Q: What does PBE0 give for spinel Co2O4Zn (at the r2SCAN+U geometry)?
A: The theoretical electronic band gap is 4.7 eV.
When Co2O4Zn (Fd-3m) is measured, the band gap is 1.3 eV (film, x-ray photoemission and absorption with optical spectroscopy).

Task: estimate the DFT-PBEsol result for AsK3S11Ta2 (Cc).
Answer: lattice parameter a 14.277 Å, b-axis lattice constant 12.515 Å, lattice constant c 9.361 Å and β angle 99.46 degrees

Task: estimate the r2SCAN+rVV10 result for rhombohedral perovskite CsGeI3.
Answer: atomic volume 42 Å³/atom
In the lab, it shows a volume of 42.79 Å³/atom (293 K, diffraction).

Q: What does revTPSS give for CuLaOSe (P4/nmm)?
A: The theoretical electronic band gap is 1.5 eV.
As measured, it has a band gap of 2.8 eV (direct).

Task: estimate the DFT-PBE result for Bi4CsTe6 (C2/m).
Answer: lattice parameter a 52.756 Å, b-axis lattice constant 4.462 Å, lattice constant c 14.726 Å and β angle 100.65 degrees
In experiments on it, a = 51.92, b = 4.402, c = 14.512 Å (single crystal, 293 K, single-crystal X-ray diffraction, on the paper's own axes).

Task: estimate the PBE0 result for wurtzite BeO (P63mc) (single point on the r2SCAN geometry).
Answer: theoretical electronic band gap 10.3 eV
When it is measured, the band gap is 10.6 eV (wurtzite).

Q: What does r2SCAN0 give for B2 ZrRu (Pm-3m)?
A: The lattice parameter a is 3.251 Å.
As measured, it has a = 3.25 Å (diffraction).

Q: What does optB88-vdW give for BaO4S (Pnma)?
A: The modulus of elasticity in shear (isotropic) is 20.7 GPa, the isotropic Young's modulus is 55.5 GPa, the Poisson's ratio (polycrystalline average) is 0.345, the C11 is 97.2 GPa, the C12 is 54.4 GPa and the C13 is 35.2 GPa.
Experimentally, it has a shear modulus of 22.8 GPa (295 K, Voigt-Reuss-Hill average of measured elastic constants), a Young's modulus of 57.8 GPa (barite, polycrystal, natural massive barite) and a Poisson's ratio of 0.318 (295 K, Voigt-Reuss-Hill average of measured elastic constants).